| crystal | space group | method | remark | atomic volume [Å^3/atom] | measured |
|---|---|---|---|---|---|
| MgZnO2 | Cm | r²SCAN | - | 11.8 | - |
| trirutile CoSb2O6 | - | GGA-PBEsol | - | 11.3 | volume = 11.14 Å³/atom (diffraction) |
| LaGaSe3 | R3c | SevenNet-0 (machine-learned potential) | - | 31.4 | - |
| C | R-3m | LDA | doubtful: the cell's symmetry or starting geometry may have kept it from a lower structure | 8.8 | C (Fd-3m): volume = 5.67 Å³/atom (313 K, diffraction) |